Computed values

Experiment gives unstrained CrN (B1, Fm-3m) a density of 6.1 g/cm³ (X-ray density). At the r2SCAN level, CrN (I4/mmm) (+2% biaxial strain in the (110) plane) shows a lattice constant a of 2.968 Å, a lattice constant c of 4.226 Å, a density of 5.888 g/cm³, a mean distance to the nearest neighbour of 2.072 Å, a shortest distance from N to its first shell of neighbours of 2.072 Å and a longest distance from N to its first shell of neighbours of 2.126 Å.
At the r2SCAN level, Sn2Sb2Te3S2 (Cm) (-4.5% isotropic strain within the (100) plane) shows a lattice constant a of 13.75 Å, a lattice constant b of 5.742 Å, a lattice constant c of 9.213 Å, a density of 5.820 g/cm³, a mean distance to the nearest neighbour of 2.747 Å and a shortest distance from Sn to its first shell of neighbours of 2.579 Å.
According to HSE06+D3, C2H3AgClN (P21/m) (at p = 4.5 GPa) has a lattice constant a of 3.579 Å, a lattice constant b of 5.815 Å, a lattice constant c of 8.896 Å, a density of 3.333 g/cm³, a mean distance to the nearest neighbour of 1.382 Å and a shortest distance from Ag to its first shell of neighbours of 2.030 Å.
At the r2SCAN level, Cu2TiSeTe2 (Cmc21) (-1% uniaxial strain along [010]) shows a lattice constant a of 12.79 Å, a lattice constant b of 6.380 Å, a lattice constant c of 6.304 Å, a density of 6.573 g/cm³, a mean distance to the nearest neighbour of 2.460 Å and a shortest distance from Te to its first shell of neighbours of 2.628 Å.
According to HSE06, Al7Sb5As2 (R3m) has a lattice constant a of 4.264 Å, a lattice constant c of 73.20 Å, a density of 4.094 g/cm³, a mean distance to the nearest neighbour of 2.582 Å, a shortest distance from Sb to its first shell of neighbours of 2.635 Å and a longest distance from Sb to its first shell of neighbours of 2.667 Å.
At the r2SCAN level, AuPd2CuSn2 (P3m1) (uniaxial strain ∥ [1-100]: +0.5%) shows a lattice constant a of 4.541 Å, a lattice constant c of 5.753 Å, a density of 11.57 g/cm³, a mean distance to the nearest neighbour of 2.693 Å, a longest distance from Cu to its first shell of neighbours of 3.474 Å and a mean transverse strain of -0.272 %.
In experiments on GaP (zinc blende, F-43m), the density is 4.138 g/cm³. According to r2SCAN, rock salt GaP has a lattice constant a of 5.114 Å, a density of 5.000 g/cm³ and a mean distance to the nearest neighbour of 2.557 Å.
At the r2SCAN level, Ag12CuAu (Cmmm) shows a lattice constant a of 4.072 Å, a lattice constant b of 28.56 Å, a lattice constant c of 4.076 Å, a density of 10.89 g/cm³, a mean distance to the nearest neighbour of 2.856 Å and a shortest distance from Au to its first shell of neighbours of 2.825 Å.
At the r2SCAN level, In3Sb2As (I4/mmm) (uniaxial strain ∥ [110]: +1.6%) shows a lattice constant a of 4.250 Å, a lattice constant c of 17.84 Å, a density of 6.831 g/cm³, a mean distance to the nearest neighbour of 2.896 Å, a shortest distance from In to its first shell of neighbours of 2.811 Å and a longest distance from In to its first shell of neighbours of 3.120 Å.
According to PBEsol, FeCo6Ga3 (P21/m) has a lattice constant a of 6.920 Å, a lattice constant b of 3.985 Å, a lattice constant c of 8.470 Å, a density of 9.154 g/cm³, a mean distance to the nearest neighbour of 2.414 Å and a β of the conventional cell of 106.1 °.
In experiments on Y2Al3Si2 (C2/m), a = 10.22, b = 4.035, c = 6.617 Å (X-ray diffraction, on the paper's own axes). According to r2SCAN, Y2Al3Si2 (C2/m) (-1.2% isotropic strain within the (100) plane) has a lattice constant a of 10.21 Å, a lattice constant b of 3.992 Å, a lattice constant c of 6.533 Å, a density of 3.999 g/cm³, a mean distance to the nearest neighbour of 2.626 Å and a shortest distance from Si to its first shell of neighbours of 2.370 Å.
According to HSE06+D3, Zr5SSe9 (P3m1) (-1% isotropic strain within the (0001) plane) has a lattice constant a of 3.725 Å, a lattice constant c of 31.53 Å, a density of 5.254 g/cm³, a mean distance to the nearest neighbour of 2.658 Å, a shortest distance from Zr to its first shell of neighbours of 2.556 Å and a longest distance from Zr to its first shell of neighbours of 2.687 Å.
According to r2SCAN, Pb5ZnSe6 (C2/m) (uniaxial strain ∥ [001]: +1%) has a lattice constant a of 18.73 Å, a lattice constant b of 4.320 Å, a lattice constant c of 8.727 Å, a density of 7.699 g/cm³, a mean distance to the nearest neighbour of 2.815 Å and a shortest distance from Zn to its first shell of neighbours of 2.447 Å.
According to r2SCAN, a sheet of Sb2S3 has a lattice constant a of 3.808 Å, a lattice constant b of 11.36 Å, a mean distance to the nearest neighbour of 2.487 Å, a height between the outermost atoms of 4.777 Å, a shortest distance from S to its first shell of neighbours of 2.425 Å and a longest distance from S to its first shell of neighbours of 2.658 Å.
At the PBEsol level, Ag3BiO4 (Fmm2) shows a lattice constant a of 7.201 Å, a lattice constant b of 7.204 Å, a lattice constant c of 10.34 Å, a density of 7.386 g/cm³ and a mean distance to the nearest neighbour of 2.146 Å.
At the HSE06 level, LiICl2 (P63/mmc) shows a lattice constant a of 4.090 Å, a lattice constant c of 15.21 Å, a density of 3.086 g/cm³, a mean distance to the nearest neighbour of 2.582 Å, a shortest distance from Li to its first shell of neighbours of 2.673 Å and a longest distance from Li to its first shell of neighbours of 2.673 Å.